Calculated properties

At the HSE03 level, InAlBSb$_{3}$ [Pmn2$_{1}$, No. 31] shows a theoretical band gap of 0.55 eV.
At the SCAN+rVV10 level, beryllium cadmium oxide (BeCdO$_{2}$) [I$\bar{4}$2d, No. 122] (+2% uniaxial strain along [100]) shows a theoretical band gap of 1.87 eV.
At the DFT (PBEsol) level, Ti2VWN2 [P4mm] (on the lattice of Ti2TaWN2) shows a resistivity times mean free path, ρλ (along c) of 31.03 10⁻¹⁶ Ω m².
According to r2SCAN meta-GGA, HgGa$_{4}$P$_{4}$S [R3m, No. 160] has an energy of formation of -0.47 eV/atom.
At the DFT (PBEsol) level, intermetallic TaCu [P4/mmm, No. 123] shows a resistivity times mean free path, ρλ (in the basal plane) of 4.713 10⁻¹⁶ Ω m² and a resistivity times mean free path, ρλ (along c) of 13.54 10⁻¹⁶ Ω m².
According to PET-OMat-S (machine-learned potential), Au2GeSTe2 [P3m1] has a lowest optical phonon at the zone centre (negative if imaginary) of -115.6 cm⁻¹.
At the r2SCAN+D3(BJ)-ATM+SOC level, cesium vanadium phosphide (CsVP$_{2}$) [Fd$\bar{3}$m, No. 227] shows an energy of formation of -0.45 eV/atom.
According to SCAN, magnesium palladium hydride (Mg$_{2}$PdH$_{4}$) [I4/mmm, No. 139] has a volume of 8.9 Å³/atom.
According to r2SCAN meta-GGA, zirconium titanium carbide (ZrTi$_{4}$C$_{5}$) [I4/m, No. 87] has a theoretical band gap of 0.00 eV.
According to SevenNet-l3i5 (machine-learned potential), Tl3SO4F [P-43m] has a shear modulus (Hill average) of 8.60 GPa, a Young's modulus (Hill average) of 23.42 GPa, an elastic constant C11 of 38.17 GPa, an elastic constant C12 of 23.06 GPa, an elastic constant C44 of 9.38 GPa and a Poisson's ratio (Hill average) of 0.361.
According to DFT-LDA, intermetallic Mg$_{5}$Ag [R32, No. 155] has a theoretical band gap of 0.00 eV.
In experiments on ZnCdSe2 (alloy, F-43m), the band gap is 2.1 eV (experimental value quoted from Adachi's 2009 compilation). At the SCAN0 level, ZnCdSe2 [P-4m2] shows a theoretical band gap of 2.68 eV.
At the SevenNet-0+D3(BJ) (machine-learned potential) level, In$_{3}$GaSe$_{3}$S [Cm, No. 8] shows a volume of 27.5 Å³/atom.
At the DFT (PBEsol) level, rubidium silver fluoride (RbAgF$_{2}$) [R$\bar{3}$m, No. 166] (remark: doubtful) shows a hole mass (harmonic mean over directions) of 4.286 m_e.
According to DFT (PBEsol), LiC$_{2}$O$_{2}$ [C2/m, No. 12] (+1% biaxial strain in the (010) plane) (remark: without LO-TO splitting) has a top optical phonon of 1825 cm-1.
According to DFT-LDA, VSTe [P3m1] has a net moment of 0.00 μB/atom.
At the PET-OMat-S (machine-learned potential) level, Na$_{2}$Ga$_{2}$Se$_{3}$Te [C2, No. 5] shows an energy of formation of -0.79 eV/atom.
According to r2SCAN meta-GGA, francium barium lead fluoride (Fr$_{2}$BaPbF$_{6}$) [R3, No. 146] has an energy of formation of -3.12 eV/atom.
According to DFT (PBEsol), intermetallic Mo$_{6}$PtAg [Pm$\bar{3}$, No. 200] has a density of states within about 0.2 eV of the Fermi level of 0.877 states/eV per atom, a shear modulus (Hill average) of 84.04 GPa, a Young's modulus (Hill average) of 228.2 GPa, an elastic constant C11 of 486.5 GPa, an elastic constant C12 of 157.0 GPa and an elastic constant C44 of 51.64 GPa.
At the DFT-LDA level, intermetallic RbMgBi [P4/nmm, No. 129] (-2.25% biaxial strain in the (110) plane) shows a lowest optical phonon at the zone centre (negative if imaginary) of 52.02 cm⁻¹.
At the DFT (PBEsol) level, Ba3MoO6 [C2/m] (-0.75% biaxial strain in the (001) plane) shows an energy relative to the unstrained cell of 0.614 meV/atom and a mean in-plane stress, positive in tension of -0.801 GPa.
According to r2SCAN meta-GGA, intermetallic AuAg$_{2}$ [Immm, No. 71] has a lattice constant a of 2.880 Å, a lattice constant b of 4.145 Å, a lattice constant c of 8.728 Å, a density of 13.15 g/cm³ and a mean distance to the nearest neighbour of 2.880 Å.
At the DFT (PBEsol) level, intermetallic Pd$_{3}$Ga [Pm$\bar{3}$m, No. 221] shows a lowest optical phonon at the zone centre (negative if imaginary) of 118.6 cm⁻¹.
According to PBEsol+SOC, ilmenite-type ZnMnO$_{3}$ has a largest spin moment on one atom of 2.736 μB and a largest orbital moment on one atom, in size of 0.020 μB.